DFT results

| crystal | symmetry | case | theory | remark | result | experiment |
|---|---|---|---|---|---|---|
| AlHf2NbO8 | Cmm2 | - | DFT (PBEsol) | - | E_form -3.2 eV atom⁻¹ | - |
| Au4O3S3 | C2 | +3% biaxial strain in the (001) plane | DFT (LDA) | - | V/N 17 Å³ per atom | - |
| rhombohedral AuSbO2 | #166 | - | DFT (r2SCAN) | - | mean density of states in a window of roughly ±0.2 eV centred on EF 0.539 states/eV per atom; average band velocity magnitude at EF 3.714 10⁵ m/s | - |
| trigonal MgZn3O4 | #156 | - | PET-OMat-S (machine-learned potential) | - | V/N 12 Å³ per atom | - |
| orthorhombic hafnium orthosilicate (HfSiO4) | #69 | - | DFT (PBEsol) | doubtful | mh* (harmonic average over directions) 1.764 m_0 | - |
| orthorhombic GaAlB2N4 | #38 | - | vdW-DF-cx | - | electron band mass 0.47 m_0 | - |
| tetragonal Li4PH | #88 | - | DFT (PBEsol) | - | mh* (harmonic average over directions) 1.302 m_0; polycrystalline shear modulus in the Voigt-Reuss-Hill approximation 14.09 GPa; E_Hill 36.65 GPa; c11 41.80 GPa; c12 23.00 GPa | - |
| In2PAs | P-4m2 | - | GFN1-xTB (tight binding) | - | polycrystalline shear modulus in the Voigt-Reuss-Hill approximation 18.89 GPa; E_Hill 51.31 GPa; c11 90.81 GPa; c12 39.19 GPa; c13 51.43 GPa; c33 77.12 GPa | - |
| monoclinic Hf4CN | #13 | cell parameters taken from Ti4CN | DFT (PBE) | - | mean nearest-neighbour (NN) spacing 2.094 Å; average of the 3 shortest interatomic distances from the Hf site 2.120 Å | - |
| tetragonal TiTaO4 | #113 | -2.25% (001) biaxial strain | DFT (r2SCAN) | - | V/N 11 Å³ per atom | - |
| cubic Ba2ZrSnO6 | #225 | +1% (001) biaxial strain | DFT (PBE) | - | theoretical density 6.378 g/cm3; mean nearest-neighbour (NN) spacing 2.282 Å; shortest Zr–X distance (X in the first shell) 2.097 Å; longest center-to-vertex distance in the Zr coordination polyhedron 2.126 Å; strain perpendicular to the (001) plane -0.605 % | - |
| orthorhombic Hf2WTi2N5 | #44 | - | MACE-MPA-0 (machine-learned potential) | without LO-TO splitting | highest optical phonon frequency at Γ 528 cm-1 | - |
| tetragonal HfVO4 | #113 | +2% (001) biaxial strain, out-of-plane dimension fixed | DFT (PBE) | - | mean density of states in a window of roughly ±0.4 eV centred on EF 0.378 states/eV per atom; electron spin polarization in an energy window around EF 98.08 %; largest local spin magnetic moment μ_spin 1.024 μB | - |
| trigonal Ti2VSnSe8 | #164 | -3.6% (0001) biaxial strain | PBE+D3(BJ) | - | net spin moment 0.1 μB per atom | - |
| cubic Ga4As3P | #215 | - | DFT (PBE) | - | V/N 23 Å³ per atom | - |
| monoclinic Mn2Pb2SnO8 | #5 | - | DFT (r2SCAN) | - | calculated lowest unoccupied minus highest occupied band energy on the Brillouin-zone sampling grid (can exceed the band gap, 0 if smaller than 0.1 eV) 0.79 eV | - |
| tetragonal Tl2Pb2CuO6 | #139 | - | DFT (PBEsol) | - | mean density of states in a window of roughly ±0.4 eV centred on EF 0.093 states/eV per atom | - |
| ScGaTe3 | P3m1 | - | r²SCAN+D3(BJ) | - | E_form -0.6 eV atom⁻¹ | - |
| Ga2PAs | Cm | -1.5% uniaxial strain along [100] | DFT (PBEsol) | - | V/N 21 Å³ per atom | - |
| orthorhombic HfZr3O8 | #38 | -3% (001) biaxial strain, out-of-plane dimension fixed | DFT (PBEsol) | - | electron band mass 0.83 m_0 | - |
| orthorhombic Ag3Cu4Al5 | #35 | under an applied pressure of 10 GPa | PET-OMat-S (machine-learned potential) | - | V/N 14 Å³ per atom | - |
| cubic NbV | #221 | - | DFT (LDA) | - | mean density of states in a window of roughly ±0.2 eV centred on EF 1.771 states/eV per atom; average band velocity magnitude at EF 4.108 10⁵ m/s; polycrystalline shear modulus in the Voigt-Reuss-Hill approximation 13.85 GPa; E_Hill 40.60 GPa; c11 285.6 GPa; c12 153.9 GPa | NbV (alloy, Im-3m): shear modulus 39.7 GPa (Hill average of constants from in-situ neutron diffraction), Young's modulus 109.7 GPa (Hill average of constants from in-situ neutron diffraction) |
| SiPb | I-4m2 | - | DFT (PBE) | - | theoretical density 7.961 g/cm3; mean nearest-neighbour (NN) spacing 2.900 Å; lattice parameter a 5.583 Å; c-axis length 3.149 Å; average of the 6 shortest interatomic distances from the Pb site 2.983 Å | - |
| rhombohedral In5P3As2 | #160 | - | DFT (LDA) | doubtful: it includes the strain energy of another functional's geometry | E_form -0.2 eV atom⁻¹ | - |